Within PBEsol, NiCO3 [R-3c] (-1% uniaxial strain along [1-100]) (remark: not the ground state; doubtful) is found to have a hole mass (harmonic mean over directions) of 1.894 m_e.
Mg2CdZn2Se5 [I-4m2] (+2.4% strain applied along the [100] axis) was studied in PET-MAD-S 1.6 (machine-learned potential), where its energy relative to the unstrained cell equals 2.628 meV/atom and its uniaxial stress, positive in tension equals 1.412 GPa.
Zn8Sn [I4/mmm] was studied in r²SCAN, where its density equals 7.464 g/cm³, its mean distance to the nearest neighbour equals 2.672 Å, its lattice constant a equals 8.471 Å, its lattice constant c equals 3.979 Å and its mean distance from the Zn site to its 12 nearest neighbours equals 2.811 Å.
FePd4Ni4 [C2/m] was studied in PBEsol, where its bulk modulus equals 209 GPa.
Within EAM (force field), TiAu3 [Pm-3m] is found to have a bulk modulus of 142 GPa.
Within PBEsol, K3Ag2AuAs2 [C2/m] is found to have a volume of 26.7 Å³/atom.
Within PBEsol, Ge2Si2C [Imm2] is found to have a density of states within about 0.2 eV of the Fermi level of 0.125 states/eV per atom.
Within r²SCAN+D3(BJ), TiPt4Te10 [C2/m] (at a pressure of 3 GPa) is found to have a volume of 24.2 Å³/atom.
Within PBEsol+DMFT, MoAg2Co [Cmcm] is found to have a largest lasting moment of a d shell in the paramagnet of 0.357 μB, a largest instantaneous moment of a d shell of 1.887 μB and a mass enhancement of the quasiparticles of 1.399.
C4H6Cl10Si4 [P-1] (at a pressure of 2 GPa) was studied in DD-RSH-CAM, where its calculated smallest direct gap equals 8.323 eV.
Ba4Mg3Zn [P4/mmm] was studied in HSE06, where its bulk modulus equals 17 GPa.
Within PBEsol, Sc2InAlN4 [Cm] is found to have an energy of formation of -1.25 eV/atom.
Within SG4, Au2CdSiSe2Te2 [Fmm2] (remark: without LO-TO splitting) is found to have a top optical phonon of 354 cm-1.
PuI3 [P63/m] was studied in r²SCAN, where its net moment equals 1.25 μB/atom.
Within rVV10, Ca2ZnIn2 [C2/m] (remark: doubtful: it includes the strain energy of another functional's geometry) is found to have an energy of formation of -0.38 eV/atom.
Within PBEsol+DMFT, NiLu2S4 [Fd-3m] (remark: not the ground state) is found to have a largest lasting moment of a d shell in the paramagnet of 1.056 μB, a largest instantaneous moment of a d shell of 1.319 μB and a mass enhancement of the quasiparticles of 2.640.
Within PET-OMat-S (machine-learned potential), Ni3PdAu4Bi8 [P-3m1] is found to have an elastic constant C44 of 26.14 GPa, a Poisson's ratio (Hill average) of 0.362, a longitudinal speed of sound in a polycrystal of 2.981 km/s, a transverse speed of sound in a polycrystal of 1.384 km/s and an elastic Debye temperature of 161.9 K.
Within r²SCAN+D3(BJ), TiSeHBr [R3m] (lattice fixed to that of HfSeHBr) is found to have a shear modulus (Hill average) of 16.52 GPa, a Young's modulus (Hill average) of 40.36 GPa, an elastic constant C11 of 91.90 GPa, an elastic constant C12 of 41.82 GPa and an elastic constant C13 of -0.65 GPa.
Within MACE-MPA-0 (machine-learned potential), AgMnS2 [P63/mmc] is found to have a volume of 18.3 Å³/atom.
Within r²SCAN, Zr2CoNi [Amm2] is found to have a volume of 16.3 Å³/atom.
Within r²SCAN+D3(BJ), gray As (-2% strain applied along the [1-100] axis) is found to have a lattice constant a of 3.706 Å, a lattice constant c of 10.78 Å, a density of 5.747 g/cm³, a mean distance to the nearest neighbour of 2.489 Å, a shortest distance from As to its first shell of neighbours of 2.489 Å and a longest distance from As to its first shell of neighbours of 2.511 Å. In the lab, unstrained As (R-3m) shows a = 3.76, c = 10.555 Å (powder, 298 K). In the lab, unstrained As (gray arsenic (α), R-3m) shows a density of 5.73 g/cm³.
Within HSE06, TaO2 [I41/a] is found to have a calculated smallest direct gap of 1.557 eV. In the lab, TaO2 (P42/mnm) shows a band gap of 0.3 eV (film, spectroscopic ellipsometry).
Cd3Pb2Se4Te [R3m] was studied in HSE06 (remark: doubtful), where its mean electron mass equals 0.25 m_e.
alpha-CTa2 [P-3m1] (at a pressure of 5 GPa) was studied in r²SCAN+rVV10, where its density of states within about 0.2 eV of the Fermi level equals 0.220 states/eV per atom and its mean Fermi velocity equals 5.042 10⁵ m/s.
Within r²SCAN, Bi3NbO7 [C2221] is found to have a volume of 14.9 Å³/atom.
Within PBE0-1/3, ZnCd3TeSe3 [R3m] is found to have a calculated smallest direct gap of 2.632 eV.
Within HSE06, SrPdIn [Pnma] is found to have a calculated band gap of 0.00 eV.
Within PET-MAD-S 1.6 (machine-learned potential), BaSiF6 [R-3] is found to have a shear modulus (Hill average) of 16.75 GPa, a Young's modulus (Hill average) of 41.84 GPa, an elastic constant C11 of 60.14 GPa, an elastic constant C12 of 15.49 GPa, an elastic constant C13 of 7.63 GPa and an elastic constant C33 of 68.11 GPa.
Within SCAN0, CdHg3Te4 [Amm2] is found to have a calculated smallest direct gap of 0.631 eV.
Tl2BiO5 [C2/c] was studied in MACE-MPA-0 (machine-learned potential), where its energy of formation equals -0.93 eV/atom.
Within r²SCAN+rVV10, a nanosheet of Mo2S2SeTe (+1.6% in-plane biaxial strain) is found to have a share of 589 nm light that the free film absorbs of 7.226 % and a share of 193 nm light that the free film absorbs of 12.93 %.
Sr2AlNbO6 [Fm-3m] was studied in SevenNet-l3i5 (machine-learned potential), where its energy of formation equals -2.95 eV/atom.